{"formula": "Ba2SnTe3", "sg": "C2/c", "xc": "DFT-LDA", "remark": "doubtful: it includes the strain energy of another functional's geometry", "formation enthalpy [eV atom⁻¹]": -1.2}
{"formula": "Rh8Pt", "sg": "I4/mmm", "case": "(100) surface, 8.1 Å film", "xc": "HSE06 hybrid DFT", "electron work function [eV]": 4.3}
{"formula": "tetragonal Ta4AlSi (100) surface", "sg": "I422", "case": "12.4 Å film", "xc": "DFT-LDA", "remark": "doubtful: it includes the strain energy of another functional's geometry", "surface energy σ [J m-2]": 3.2}
{"formula": "HfZr2TiN4", "sg": "P-6m2", "xc": "r2SCAN meta-GGA", "formation enthalpy [eV atom⁻¹]": -1.8}
{"formula": "monoclinic SrAu3Sn2", "sg": "C2/m", "xc": "r2SCAN meta-GGA", "cell volume per atom [Å³ per atom]": 23}
{"formula": "tetragonal BaPt2Zn2 (100) surface", "sg": "I4/mmm", "case": "10.8 Å film", "xc": "GGA-PBEsol", "remark": "doubtful", "electronic DOS in a window of about ±0.2 eV centered on the Fermi energy [states/eV per atom]": 0.351}
{"formula": "Sr2AuIn3", "sg": "Cm", "xc": "PBEsol+D3(BJ)", "electronic DOS in a window of about ±0.2 eV centered on the Fermi energy [states/eV per atom]": 0.489}
{"formula": "monoclinic Sr2ZnPAs (100) surface", "sg": "P2_1/m", "case": "14.1 Å film", "xc": "PET-MAD-S 1.6 (machine-learned potential)", "surface energy σ [J m-2]": 0.4}
{"formula": "monoclinic CaSn2Br6", "sg": "C2/m", "case": "2D slab, 3 layers", "xc": "r2SCAN-L", "electron effective mass m* [m_e]": 0.47}
{"formula": "InGa6P2As5", "sg": "Imm2", "case": "neutral Cu interstitial, 28-atom cell", "xc": "r2SCAN+D4", "computed widest gap in the density of states around E_F [eV]": 0.646, "computed energy separation between the highest filled and lowest empty states [eV]": 0.000}
{"formula": "monoclinic La2PdRh", "sg": "Pm", "xc": "optB88-vdW", "cell volume per atom [Å³ per atom]": 25}
{"formula": "CaWO4", "sg": "I41/amd", "case": "(100) surface, 7.4 Å film", "xc": "GGA-PBEsol", "EA [eV]": 3.1}
{"formula": "monoclinic Y2IrSi2", "sg": "C2/m", "case": "Mn substituting for Ir, 1 in 6", "xc": "GGA-PBEsol", "energy of substitution [eV]": 1.4}
{"formula": "tetragonal Ti2MnFe (110) surface", "sg": "P4/mmm", "case": "8.3 Å film", "xc": "GGA-PBEsol", "surface energy σ [J m-2]": 2.8}
{"formula": "Mo2SSeTe2", "case": "Bi substituting for Se in a sheet, 1 in 6", "xc": "HSE06 hybrid DFT", "remark": "doubtful: it includes the strain energy of another functional's geometry", "energy of substitution [eV]": 2.2}
{"formula": "SrNiGa3", "sg": "I4mm", "case": "neutral Ga vacancy (5-fold site), 25-atom cell, from the pure elements", "xc": "HSE06 hybrid DFT", "remark": "doubtful: it includes the strain energy of another functional's geometry", "ΔE_f [eV]": 1.3}
{"formula": "2H-tungsten diselenide", "sg": "P6_3/mmc", "expt.": "a = 3.286 Å (synchrotron powder XRD)", "xc": "r2SCAN+rVV10", "lattice constant a [angstrom]": 3.300, "c lattice constant [angstrom]": 13.15}
{"formula": "orthorhombic Y6Zn5Al", "sg": "Cmmm", "case": "neutral Al-on-Y antisite defect (next to 1 Al and 7 Zn), 36-atom cell, from the pure elements", "xc": "GGA-PBEsol", "ΔE_f [eV]": 0.6}
{"formula": "Ti3GeO8", "sg": "P2", "case": "S substituting for O (site 4 of 4), 1 in 32", "xc": "GGA-PBEsol", "remark": "doubtful: the cell isn't fully relaxed", "computed widest gap in the density of states around E_F [eV]": 1.601, "computed energy separation between the highest filled and lowest empty states [eV]": 1.601}
{"formula": "orthorhombic In3GaAs2Sb2", "sg": "Pmm2", "xc": "GGA-PBEsol", "cell volume per atom [Å³ per atom]": 30}
{"formula": "trigonal InGa7TeSe7", "sg": "P3m1", "case": "neutral Ga vacancy defect (site 2 of 7), 48-atom cell, from the pure elements", "xc": "rVV10", "ΔE_f [eV]": 1.9}
{"formula": "orthorhombic In2Ga5As2Sb5", "sg": "Imm2", "xc": "HSE06 hybrid DFT", "computed widest gap in the density of states around E_F [eV]": 0.297, "computed energy separation between the highest filled and lowest empty states [eV]": 0.297}
{"formula": "tetragonal Ga4AlAs5 (100) surface", "sg": "I-4", "case": "9.0 Å film", "xc": "r2SCAN meta-GGA", "remark": "doubtful: it includes the strain energy of another functional's geometry", "surface energy σ [J m-2]": 1.1}
{"formula": "ε-nickel nitride", "xc": "GGA-PBEsol", "electronic DOS in a window of about ±0.4 eV centered on the Fermi energy [states/eV per atom]": 0.700}
{"formula": "rhombohedral Ba4CaTe5", "sg": "R-3m", "xc": "PET-OMat-S (machine-learned potential)", "C44 [GPa]": 23.13, "Poisson's ratio (Voigt–Reuss–Hill average)": 0.260, "isotropic aggregate V_P [km/s]": 3.268, "polycrystalline shear wave velocity [km/s]": 1.861, "Debye temperature from elastic constants [K]": 177.2}
{"formula": "tetragonal Li3UO4 (100) surface", "sg": "I4/mmm", "case": "4.4 Å film", "xc": "GGA-PBEsol", "mean NN distance [angstrom]": 2.012, "z_max − z_min of the slab's atomic positions [angstrom]": 2.540, "shortest interatomic distance [angstrom]": 1.965}
{"formula": "monoclinic Sr2Cu2HfSe5 (010) surface", "sg": "C2/m", "case": "4.0 Å film", "xc": "HSE06 hybrid DFT", "computed smallest valence-to-conduction band gap at the same k-point [eV]": 2.882}
{"formula": "orthorhombic TaNb7N5", "sg": "Amm2", "xc": "r2SCAN meta-GGA", "lattice constant a [angstrom]": 6.135, "lattice constant b [angstrom]": 6.109, "c lattice constant [angstrom]": 8.785}
{"formula": "CsPSSe2", "sg": "Immm", "xc": "SevenNet-0 (machine-learned potential)", "cell volume per atom [Å³ per atom]": 39}
{"formula": "Ti4Ir2Co", "sg": "R-3m", "xc": "PBEsol+DMFT", "highest long-lived on-site d-electron moment in the paramagnetic (PM) phase [Bohr magnetons]": 0.489, "max. d-shell μ_inst [Bohr magnetons]": 1.609}
{"formula": "orthorhombic Zr3GaO", "sg": "Cmcm", "case": "neutral Ga-on-Zr antisite defect (15-fold site), 30-atom cell, from the pure elements", "xc": "HSE06 hybrid DFT", "remark": "doubtful: it includes the strain energy of another functional's geometry", "ΔE_f [eV]": 1.3}
{"formula": "monoclinic PtNi3 (010) surface", "sg": "C2/m", "case": "5.2 Å film", "xc": "HSE06 hybrid DFT", "remark": "doubtful", "electron work function [eV]": 4.3}